Calculated properties

crystal & symmetry & experimental value & theory & remark & volume per atom [Å3/atom] \\
\hline
cubic Sr4TeSe3 & Pm-3m, cubic & - & PBE & - & 33 \\
monoclinic InAlB3N5 & Cm, monoclinic & - & PET-OMAD-S (machine-learned potential) & - & 8 \\
In3Al2As5 & Imm2 & - & SevenNet-0 (machine-learned potential) & - & 27 \\
monoclinic Bi2Sb2Se3TeS2 & Pm, monoclinic & - & PBE+D3(BJ) & - & 27 \\
SrHfCO & R3m & - & MACE-MPA-0 (machine-learned potential) & - & 15 \\
c-Si & - & volume = 20.02 Å³/atom (298 K, diffraction) & PBEsol & - & 20 \\
tetragonal Pb2SeS & P4/mmm, tetragonal & - & r2SCAN & - & 28 \\
CdGa2Se4 & C2 & CdGa2Se4 (I-4): volume = 25.28 Å³/atom (diffraction) & PBEsol & - & 25 \\
rock-salt NbC & - & volume = 11.16 Å³/atom (diffraction) & AM05 & - & 11 \\
silver subfluoride (Ag2F) & - & volume = 14.56 Å³/atom (diffraction) & MACE-MPA-0 (machine-learned potential) & - & 15 \\
monoclinic titanium tungsten vanadium oxide Ti2WVO8 & Cm, monoclinic & - & PET-OMat-S (machine-learned potential) & - & 13 \\
orthorhombic intermetallic TiMo & Cmmm, orthorhombic & - & PBE & - & 16 \\
Al3GaBAs5 & R3m & - & PET-OMat-S (machine-learned potential) & - & 22 \\
FePd3 & Pmmm & - & MACE-MPA-0 (machine-learned potential) & - & 15 \\
Mn2PAsS6 & Cm & - & rev-vdW-DF2 & - & 20 \\
CuPt-ordered InGaSb2 & R3m & - & PET-MAD-S 1.6+D3(BJ) (machine-learned potential) & - & 31 \\
tetragonal magnesium zinc mercury telluride MgZn2HgTe4 & I-42m, tetragonal & - & PBE & - & 33 \\
SnZnSSe & P3m1 & - & PET-OMat-S (machine-learned potential) & - & 29 \\
orthorhombic manganese phosphide MnP & Pnma, orthorhombic & volume = 12.34 Å³/atom (diffraction) & LDA & - & 11 \\
monoclinic SnGeSeS & Pm, monoclinic & - & optB88-vdW & - & 26 \\
rhombohedral indium gallium aluminum phosphide In2Ga2AlP5 & R3m, rhombohedral & - & r2SCAN & - & 22 \\
ZrGeO4 & I41/a & volume = 10.41 Å³/atom (diffraction) & MACE-MPA-0 (machine-learned potential) & - & 11 \\
rhombohedral aluminum oxide Al2O3 & R-3, rhombohedral & Al2O3 (R-3c): volume = 8.49 Å³/atom (diffraction) & r2SCAN & - & 9 \\
rhombohedral cadmium tin antimonide CdSnSb2 & R3m, rhombohedral & - & PET-OMat-S (machine-learned potential) & - & 36 \\
monoclinic intermetallic MgAg2 & C2/m, monoclinic & - & PBE & - & 18 \\
CaN2 & I4/mmm & - & PBEsol & - & 12 \\
Pt2Li3AgH4 & C2 & - & PET-OMat-S (machine-learned potential) & doubtful & 11 \\
rhombohedral NbHfCN & R3m, rhombohedral & - & PBEsol & - & 11 \\
R8 Ge & R-3 & Ge (Fd-3m): volume = 22.63 Å³/atom (diffraction) & LDA & - & 20 \\
monoclinic yttrium scandium aluminum nitride YSc2Al3N6 & Cm, monoclinic & - & PBE & - & 11 \\
cubic Se3S & Im-3m, cubic & - & r²SCAN+D4 & - & 21 \\
monoclinic mercury phosphide HgP4 & P2_1/c, monoclinic & - & r2SCAN & - & 22 \\